{"formula": "Li2CuP", "sg": "P63/mmc", "xc": "r2SCAN", "volume [Å³/atom]": 13, "experiment": "volume = 13.67 Å³/atom (150 K, diffraction)"}
{"formula": "yttrium niobate (YNbO4)", "sg": "I41/amd", "xc": "HSE06", "volume [Å³/atom]": 15, "experiment": "YNbO4 (C2/c): volume = 12.36 Å³/atom (diffraction)"}